Within HSE06 hybrid DFT, YZnPO (R-3m) is found to have a lattice constant a of 3.883 Å, a lattice constant c of 30.30 Å, a density of 5.070 g/cm³, a mean distance to the nearest neighbour of 2.302 Å, a shortest distance from P to its first shell of neighbours of 2.368 Å and a longest distance from P to its first shell of neighbours of 2.565 Å. In the lab, it shows a = 3.883 Å.
AlBiO<sub>4</sub> (aluminum bismuth oxide) (Cmmm) was studied in DFT-LDA, where its volume equals 11.0 Å³/atom.
the Rh-Ni-Al compound RhNiAl<sub>2</sub> (Fm-3m) was studied in SevenNet-l3i5 (machine-learned potential), where its energy of formation equals -0.89 eV/atom.
Within WC, Y<sub>3</sub>InO (yttrium indium oxide) (Pm-3m) (remark: without LO-TO splitting) is found to have a top optical phonon of 405 cm-1.
Zn4Cd2Te5Se (Cm) was studied in DFT (PBEsol), where its volume equals 28.9 Å³/atom.
Y<sub>2</sub>Pt<sub>3</sub>PdSi<sub>2</sub> (yttrium platinum palladium silicide) (P3m1) (constrained to the Y<sub>2</sub>Pt<sub>3</sub>PdGa<sub>2</sub> lattice) was studied in AM05, where its density of states within about 0.2 eV of the Fermi level equals 0.449 states/eV per atom.
SnV2O6 (C2/c) (on the lattice of SnNb2O6) was studied in DFT (PBEsol) (remark: without LO-TO splitting), where its top optical phonon equals 877 cm-1.
PtAlSi (F-43m) was studied in PET-MAD-S 1.6 (machine-learned potential), where its energy of formation equals -0.80 eV/atom.
Within DFT-LDA, SbSAt (P21/m) is found to have a volume of 32.9 Å³/atom.
Within GFN1-xTB (tight binding), the Pd-Cd compound Pd<sub>7</sub>Cd (Fm-3m) (uniaxial ε_[110] = +2.4%, ε<sub>⊥</sub> = 0) (remark: without LO-TO splitting) is found to have a top optical phonon of 179 cm-1.
the Ti-Pd-Ni-Al compound Ti<sub>2</sub>PdNi<sub>3</sub>Al<sub>2</sub> (P-4m2) ([001]–[100] shear strain: +3%) was studied in HSE06 hybrid DFT, where its calculated band gap equals 0.00 eV.
Within r²SCAN+D3(BJ)-ATM, Ba<sub>2</sub>Lu<sub>2</sub>O<sub>5</sub> (barium lutetium oxide) (Ima2) is found to have an energy of formation of -3.41 eV/atom.
Within r2SCAN meta-GGA, ZrNb3N4 (Pm-3m) is found to have a volume of 11.0 Å³/atom.
α-BeO ([1-100]–[11-20] shear strain: +2.25%) was studied in DFT (PBEsol) (remark: without LO-TO splitting), where its top optical phonon equals 872 cm-1. In experiments on unstrained BeO (bromellite, P63mc), the highest zone-centre phonon is 1097 cm⁻¹ (Raman).
Ca<sub>3</sub>BeN<sub>2</sub>O (P4/mmm) was studied in rMGGAC, where its mean electron mass equals 0.40 m_e.
Within PET-OMat-S (machine-learned potential), Mg<sub>2</sub>CdHgZn<sub>2</sub>Te<sub>6</sub> (P2) (-1.2% (001) biaxial strain) is found to have a volume of 29.4 Å³/atom.
Within AM05, Ni<sub>5</sub>InP (nickel indium phosphide) (P4/mmm) is found to have a density of states within about 0.2 eV of the Fermi level of 0.227 states/eV per atom.
Ge2S2SeTe (P3m1) was studied in rVV10, where its energy of formation equals -0.14 eV/atom.
the Mn-Fe-Al compound MnFe<sub>3</sub>Al<sub>6</sub> (Amm2) was studied in PET-OMat-S (machine-learned potential), where its volume equals 12.6 Å³/atom.
D022 NbPd<sub>3</sub> was studied in PET-OMat-S (machine-learned potential), where its volume equals 15.7 Å³/atom. As measured, it has a volume of 15.01 Å³/atom (diffraction).
Within DFT (PBEsol), LaIrGe3 (I4mm) is found to have a density of 9.321 g/cm³, a mean distance to the nearest neighbour of 2.580 Å, a lattice constant a of 4.414 Å, a lattice constant c of 10.04 Å and a mean distance from the Ge site to its first shell of neighbours of 2.605 Å. As measured, it has a = 4.434 Å (single crystal, 300 K, single-crystal X-ray diffraction).
Within HISS, Mg<sub>2</sub>LaBiO<sub>6</sub> (magnesium lanthanum bismuth oxide) (R-3) is found to have a lowest optical phonon at the zone centre (negative if imaginary) of 95.71 cm⁻¹.
Within HSE06 hybrid DFT, MgZn<sub>3</sub>Te<sub>3</sub>Se (Amm2) is found to have a calculated band gap of 1.61 eV.
Within HSE06+D3, CH<sub>4</sub> (I-43m) is found to have a density of 0.568 g/cm³, a mean distance to the nearest neighbour of 1.089 Å and a mean distance from the C site to its 4 nearest neighbours of 1.089 Å.
Ga<sub>4</sub>AlNSb<sub>4</sub> (R3m) was studied in HSE06 hybrid DFT, where its energy of formation equals 0.03 eV/atom.
Within r²SCAN+D3(BJ), BaSrCd<sub>2</sub>F<sub>8</sub> (barium strontium cadmium fluoride) (Cm) (remark: doubtful) is found to have a hole mass (harmonic mean over directions) of 2.870 m_e.
Al<sub>4</sub>AsSb<sub>3</sub> (P-4m2) was studied in HSE06 hybrid DFT, where its calculated band gap equals 1.52 eV.
Within DFT (PBEsol), Sn<sub>2</sub>Ge<sub>4</sub>Se<sub>2</sub>Te<sub>3</sub>S (Cm) is found to have a volume of 25.3 Å³/atom.
Within r2SCAN meta-GGA, the Ti-Mo-Co compound Ti<sub>5</sub>MoCo<sub>4</sub> (P4/mmm) is found to have a lowest optical phonon at the zone centre (negative if imaginary) of 60.95 cm⁻¹.
Within MACE-MPA-0+D3(BJ) (machine-learned potential), Na<sub>2</sub>PtS<sub>2</sub> (sodium platinum sulfide) (Immm) is found to have a lowest optical phonon at the zone centre (negative if imaginary) of 83.55 cm⁻¹.
Within r2SCAN meta-GGA, Ti3ZnAl3Si2 (P-62m) is found to have a density of states within about 0.2 eV of the Fermi level of 0.632 states/eV per atom.
Within rVV10, VCdBr<sub>4</sub> (vanadium cadmium bromide) (C2/m) (remark: without LO-TO splitting) is found to have a top optical phonon of 225 cm-1.